Calculated properties

| Crystal | Space group | System | Theory | Mean density of states in a window of roughly ±0.2 eV centred on E_F [states/eV per atom] | DOS spin polarization near E_F [%] | Largest single-site spin moment (m_max) [Bohr magnetons] | observed |
|---|---|---|---|---|---|---|---|
| L10 CoPt | P4/mmm | -1% uniaxial strain along [001] | HSE06 | 0.383 | -44.19 | 2.360 | CoPt (P4/mmm): ordered moment 1.7 μB (for Co, on a powder) |